Calculated properties

Within GGA-PBEsol, rhodium silicide (P21/c) (biaxially strained by -2.25% in the (001) plane) is found to have a density of electronic states g(E) within roughly 0.2 eV on either side of the Fermi level of 0.113 states/eV per atom.
Within SevenNet-l3i5 (machine-learned potential), LiFe6SnGe3 (R3m) (remark: without LO-TO splitting) is found to have a highest Γ-point phonon frequency of 441 cm⁻¹.
Within GGA-PBEsol, NaInSe2 (R-3m) (+2.4% uniaxial strain along [1-100]) is found to have a lowest Γ-point phonon frequency excluding acoustic modes (imaginary reported as negative) of 89.87 cm⁻¹.
BiSbS3 (R3m) was studied in MACE-MPA-0 (machine-learned potential), where its mean atomic volume equals 24.9 Å³/atom.
An atomically thin sheet of BiSbTe3 was studied in RPBE (remark: doubtful), where its theoretical lowest direct bandgap equals 1.173 eV.
Within GGA-PBE, S4Sr3Te3Zr2 (I4mm) is found to have a heat of formation of -1.42 eV per atom.
Within rigid-ion Morse (force field), O4SiSn (P2) (-1.5% [100] uniaxial strain) is found to have an E_strain of 0.611 meV/atom and a uniaxial stress (+ tensile, − compressive) of -0.873 GPa.
Al2GaInP4 (R3m) (biaxially strained by -3% in the (0001) plane) was studied in GFN1-xTB (tight binding), where its E_strain equals 19.66 meV/atom and its average in-plane normal stress (+ tensile, − compressive) equals -4.833 GPa.
Within LDA, Fe2NiPt (Cmmm) is found to have a magnetization M of 1.53 μ_B/atom.
Within r2SCAN+D4, trigonal Te (P3221) (-0.5% uniaxial strain along [1-100]) is found to have a mean atomic volume of 34.5 Å³/atom. Experimentally, unstrained Te (P3221) has a volume of 33.77 Å³/atom (diffraction).
Within r²SCAN, pyrochlore O7Pb2Sb2 is found to have a density of electronic states g(E) within roughly 0.4 eV on either side of the Fermi level of 0.201 states/eV per atom.
Within rev-vdW-DF2, IMoP (P-6m2) (at a pressure of 1 GPa) is found to have a dilatation ΔV/V of -1.738 %.
Within CHGNet 0.3.0 (machine-learned potential), Ge5N8Si (Pm) (biaxially strained by +2.4% in the (001) plane) is found to have a mean atomic volume of 12.6 Å³/atom.
Within PET-OMAD-S (machine-learned potential), AlGaSb2 (R3m) (biaxially strained by +2.4% in the (0001) plane) is found to have an E_strain of 10.85 meV/atom and an average in-plane normal stress (+ tensile, − compressive) of 2.450 GPa.
hcp yttrium (biaxially strained by +2.4% in the (0001) plane) was studied in r²SCAN (remark: without LO-TO splitting), where its highest Γ-point phonon frequency equals 163 cm⁻¹.
Within GGA-PBE, Hf2O6Sn (Immm) is found to have a mean atomic volume of 11.1 Å³/atom.
Ti6CoCu (P-6m2) was studied in WC, where its magnetization M equals 0.00 μ_B/atom.
NbPtSe4 (P2/m) was studied in PBE+D3(BJ), where its density of electronic states g(E) within roughly 0.2 eV on either side of the Fermi level equals 0.610 states/eV per atom.
Within RPBE, Ge3C (P63mc) is found to have a heat of formation of 0.57 eV per atom.
Within GGA-PBEsol, CN3V4 (Cmmm) is found to have a heat of formation of -1.04 eV per atom.
Cs2F12Zn3Zr (R-3m) (biaxially strained by +2.4% in the (0001) plane) was studied in GGA-PBE, where its E_strain equals 5.567 meV/atom and its average in-plane normal stress (+ tensile, − compressive) equals 2.017 GPa.
Cs2O12SrV4 (P4/mmm) was studied in AM05, where its mh* (harmonic average over directions) equals 2.727 m0.
Within MACE-MPA-0+D3(BJ) (machine-learned potential), Mo2SSe2Te (P3m1) (+6.75% [11-20]/[0001] shear strain) is found to have a lowest Γ-point phonon frequency excluding acoustic modes (imaginary reported as negative) of 10.19 cm⁻¹.
Ba2NbO6Sc (P4/mmm) (at a pressure of 7.5 GPa) was studied in HSEsol, where its theoretical lowest direct bandgap equals 1.883 eV.